First-principles data

Formula & Space group & System & Method & Remark & Result & measured \\
\hline
MgCd3S3Se & P3m1 & at 1 GPa & PBEsol & - & volume 25 Å³ per atom & - \\
ZrMoS$_4$ (zirconium molybdenum sulfide) & No. 160 & - & HSE06+D3(BJ) & - & calculated band gap 0.0 eV & - \\
Cd$_3$HgSb$_4$As$_4$ & No. 160 & +3% biaxial strain parallel to (0001) & AM05 & - & volume 26 Å³ per atom & - \\
MgLaNS & No. 160 & - & PBEsol & - & static dielectric constant 22 & - \\
Sc$_3$As$_2$ (scandium arsenide) & No. 166 & - & HSE06 & - & density of states within about 0.2 eV of the Fermi level 0.601 states/eV per atom & - \\
SnVAsO$_6$ & No. 149 & - & HISS & not the ground state & volume 10 Å³ per atom & - \\
antifluorite Mg$_2$Si & - & under uniaxial strain of +2.4% in the [001] direction & HSE06 & - & calculated smallest direct gap 2.373 eV; energy relative to the unstrained cell 4.417 meV/atom; uniaxial stress, positive in tension 2.767 GPa & unstrained Mg2Si (Fm-3m): smallest direct gap = 2.17 eV (roughly, at 77 K, by reflectivity) \\
Rh$_4$SiP & No. 166 & - & HSE06 & - & density of states within about 0.2 eV of the Fermi level 0.373 states/eV per atom; shear modulus (Hill average) 71.90 GPa; Young's modulus (Hill average) 196.6 GPa; elastic constant C11 340.1 GPa; elastic constant C12 172.3 GPa; elastic constant C13 224.7 GPa & - \\
Ni2Cd3 & P-3m1 & - & r²SCAN & - & density 8.763 g/cm³; mean distance to the nearest neighbour 2.588 Å; lattice constant a 4.347 Å; lattice constant c 5.265 Å; mean distance from the Ni site to its 11 nearest neighbours 2.729 Å & - \\
ScAs$_3$Se$_4$Te$_2$ & No. 8 & - & r2SCAN+D3(BJ) & - & lattice constant a 19.87 Å; lattice constant b 3.837 Å; lattice constant c 6.902 Å; density 5.347 g/cm³; mean distance to the nearest neighbour 2.555 Å; β of the conventional cell 96.98 ° & - \\
Pb2SnSTe2 & Imm2 & - & PBEsol & doubtful: it relaxed to a cell whose proportions differ from the given one's by over 8% & highest zone-centre vibration of the computed cell 162.5 cm⁻¹ & - \\
intermetallic Ti$_3$Fe$_2$Zn & No. 123 & P = 7.5 GPa & r²SCAN & - & lowest optical phonon at the zone centre (negative if imaginary) 109.7 cm⁻¹ & - \\